DFT results

rhombohedral elemental antimony | r²SCAN | unit-cell edge length a 4.340 angstrom | unit cell dimension c 11.615 angstrom [experimental value: a = 4.308, c = 11.274 Å (rhombohedral, 298 K)]
rhombohedral CsGeBr3 (space group R3m) | r2SCANh | unit-cell edge length a 7.967 angstrom | unit cell dimension c 10.168 angstrom [experimental value: a = 7.905, c = 9.976 Å (powder X-ray diffraction)]
EuPd2Si2 (space group I4/mmm) | B3LYP | unit-cell edge length a 4.364 angstrom | unit cell dimension c 9.927 angstrom [experimental value: a = 4.242, c = 9.88 Å (295 K, synchrotron powder X-ray diffraction)]
cobalt thiophosphate (CoPS3) (space group C2/m) | PBE | unit-cell edge length a 5.784 angstrom | b lattice parameter 10.010 angstrom | unit cell dimension c 7.501 angstrom | β 106.64 deg [experimental value: a = 5.897, b = 10.216, c = 6.664 Å (monoclinic layered, single crystal, 250 K, single-crystal neutron diffraction, on the paper's own axes)]
D022 TaPd3 | r²SCAN | unit-cell edge length a 3.894 angstrom | unit cell dimension c 8.007 angstrom [experimental value: a = 3.88, c = 7.978 Å (diffraction)]
olivine-type beryllium aluminum oxide | vdW-DF3-opt2 | unit-cell edge length a 9.447 angstrom | b lattice parameter 5.501 angstrom | unit cell dimension c 4.444 angstrom [experimental value: a = 9.404, b = 5.476, c = 4.427 Å (diffraction, on the paper's own axes)]
Sm2Ti2O5S2 (space group I4/mmm) | rev-vdW-DF2 | unit-cell edge length a 3.818 angstrom | unit cell dimension c 23.075 angstrom [experimental value: a = 3.819, c = 22.964 Å (diffraction)]
cubic perovskite potassium manganese trifluoride | optB88-vdW | unit-cell edge length a 4.194 angstrom [experimental value: a = 4.189 Å (298 K, diffraction)]
Sc3CrO6 (space group R-3) | HSE06+D3 | unit-cell edge length a 8.696 angstrom | unit cell dimension c 10.129 angstrom [experimental value: a = 8.82, c = 10.22 Å]
Y2Fe14B (space group P42/mnm) | r2SCAN+rVV10 | unit-cell edge length a 8.701 angstrom | unit cell dimension c 11.944 angstrom [experimental value: a = 8.77, c = 12.04 Å (tetragonal R2Fe14B)]
Na2In2GeS6 (space group Cc) | MS2 | unit-cell edge length a 12.129 angstrom | b lattice parameter 7.919 angstrom | unit cell dimension c 12.379 angstrom | β 108.54 deg [experimental value: a = 12.165, b = 7.821, c = 12.236 Å (single crystal, 293 K, single-crystal X-ray diffraction, on the paper's own axes)]
CsTmZnTe3 (space group Cmcm) | r2SCAN+D4 | unit-cell edge length a 4.358 angstrom | b lattice parameter 16.933 angstrom | unit cell dimension c 11.542 angstrom [experimental value: a = 4.347, b = 16.712, c = 11.516 Å (153 K, diffraction, on the paper's own axes)]